DFT results

compound; space group; method; remark; result; observed
CoNb3C; Cmcm; r2SCAN; -; "orbital-resolved DOS at EF for Nb 4d (eV⁻¹ per Nb atom) 0.76; orbital-resolved DOS at EF for Co 3d (eV⁻¹ per Co atom) 0.64; orbital-resolved DOS at EF for C 2p (eV⁻¹ per C atom) 0.060"; -
BaNiF5; P212121; r2SCAN+U; -; saturation magnetization 0.12 T; -
MoNaRbS4; P21/m; r2SCAN+rVV10; -; "magnitude of the Na quadrupole coupling constant 1.26 MHz; highest pure quadrupole resonance frequency of sodium 0.651 MHz; Vzz at the Mo nucleus 1.89 ×10²¹ V/m²; EFG asymmetry (Mo) 0.61; magnitude of the Mo quadrupole coupling constant 1.01 MHz; highest pure quadrupole resonance frequency of molybdenum 0.284 MHz"; -
Gd5O10Se2Br3; C2/m; r2SCAN; -; volume per atom 17 Å^3/atom; -
C4N5S3; P-1; r2SCAN+rVV10 shifted to the HSE06 gap; -; "photon energy at which the direct absorption coefficient reaches 10 μm⁻¹ 1.31 eV; ideal solar cell efficiency for a 0.5 μm thick absorber with direct absorption only 23.2 %"; -
Mg3LaSi2; C2/m; r2SCAN; -; maximum ρλ over the transport axes 101 ×10⁻¹⁶ Ω m²; -
NbRb2Te2S; P-1; r2SCAN+rVV10; -; "Vzz at the Nb nucleus 10.4 ×10²¹ V/m²; EFG asymmetry (Nb) 0.83; magnitude of the Nb quadrupole coupling constant 80.8 MHz; highest pure quadrupole resonance frequency of niobium 12.7 MHz; Vzz at the S nucleus -2.31 ×10²¹ V/m²; EFG asymmetry (S) 0.96"; -
Y4AsP3; Cmmm; r2SCAN; -; DOS-weighted average of E − EF over occupied P 3p states -2.24 eV; -
ordered LaHf0.5Zr0.5P2; P2/m; r2SCAN; -; "second-order elastic constant C44 88.7 GPa; second-order elastic constant C55 88.1 GPa; second-order elastic constant C66 64.8 GPa; second-order elastic constant C15 -29.7 GPa; second-order elastic constant C25 29.7 GPa; second-order elastic constant C35 0.2 GPa"; -
Ni3Co2Fe5; C2/m; r2SCAN; -; net magnetic moment μ 2.1 μB/atom; -
Y3Te4; C2/m; r2SCAN+rVV10; -; "second-order elastic constant C11 68.2 GPa; second-order elastic constant C12 31.6 GPa; second-order elastic constant C13 23.6 GPa; second-order elastic constant C22 83.2 GPa; second-order elastic constant C23 14.7 GPa; second-order elastic constant C33 87.2 GPa"; -
Cu8Fe2O5(PO4)4; C2; r2SCAN+U; -; "hydrostatic pressure coefficient of the energy gap 12.1 meV/GPa; calculated bandgap volume deformation potential αV -1.21 eV; calculated derivative of the smallest direct gap with respect to ln V -1.49 eV; d ln μ/d ln V of the magnetic moment μ 0.02; inverse volume compressibility 100 GPa"; -
BaCs2I4; C2/m; r2SCAN+rVV10; -; "Vzz at the Cs nucleus 2.55 ×10²¹ V/m²; EFG asymmetry (Cs) 0.16; magnitude of the Cs quadrupole coupling constant 0.212 MHz; highest pure quadrupole resonance frequency of cesium 0.045 MHz; Vzz at the Ba nucleus 4.92 ×10²¹ V/m²; EFG asymmetry (Ba) 0.11"; -
Pd2CuAl3; P-3m1; r2SCAN; -; "mean Bader basin volume V_Bader of Pd 22.9 Å^3; mean Bader basin volume V_Bader of Cu 16.1 Å^3; mean Bader basin volume V_Bader of Al 6.9 Å^3"; -
MgBi3Ba4O12; Im-3m; r2SCAN; -; "color coordinate L* 46; a* coordinate in CIELAB color space -1; b* value -5; C* 5"; -
kotoite-type Mg3B2O6; -; r2SCAN; -; "mean Bader basin volume V_Bader of Mg 4.7 Å^3; mean Bader basin volume V_Bader of B 1.4 Å^3; mean Bader basin volume V_Bader of O 14.2 Å^3"; -
orthorhombic perovskite CoNdO3; -; r2SCAN+U; -; "second-order elastic constant C44 105 GPa; second-order elastic constant C55 127 GPa; second-order elastic constant C66 104 GPa"; -
Pd9Sc2Ca; P4/mmm; r2SCAN; -; "Sc–Pd nearest-neighbor distance 2.77 angstrom; nearest-neighbour spacing d(Pd–Pd) 2.79 angstrom; Ca–Pd nearest-neighbor distance 2.84 angstrom"; -
Pd3NiTe8; C2/m; HSE06; -; calculated fundamental gap including spin–orbit effects 0.00 eV; -
Al; P4132; r2SCAN; metallic, and in good metals electrons carry most of the heat; "K/G 3.94; speed of longitudinal sound waves 6.30 km/s; transverse speed of sound 2.74 km/s; average sound velocity 3.10 km/s; T_Debye 363 K; glass limit of κ_lat 1.0 W/(m·K)"; "Al (3-layer polytype, Fm-3m): Debye temperature 394 K (calorimetric, Debye curve fitted where Cm = half of 3R); Al (Fm-3m): longitudinal speed of sound 6.35 km/s (commercial purity 1100-O), transverse speed of sound 3109 m/s, or 3.109 km/s (polycrystal), mean speed of sound 3.42 km/s (Debye average of CRC Handbook measured speeds)"
UKRbCl6; P-31c; r2SCAN+U; -; "spin splitting between the valence band edges 1.53 eV; energy of the other spin channel's band edge above the conduction band minimum 0.90 eV"; -
CuLiGeF6; P-31c; r2SCAN; -; energy spacing of the two uppermost valence bands 0.00 eV; -
La8NTe3S3; R-3m; r2SCAN+rVV10; -; "mean Bader basin volume V_Bader of La 26.9 Å^3; mean Bader basin volume V_Bader of N 17.2 Å^3; mean Bader basin volume V_Bader of Te 43.3 Å^3; mean Bader basin volume V_Bader of S 29.9 Å^3"; -
Fe2Cr21C6; Fm-3m; r2SCAN; -; "free-carrier plasma frequency 1.46 eV; rms Fermi velocity ⟨v_F²⟩^(1/2) 1.17 ×10⁵ m/s; ρ·λ 30.9 ×10⁻¹⁶ Ω m²; spin polarization of the current 19 %"; -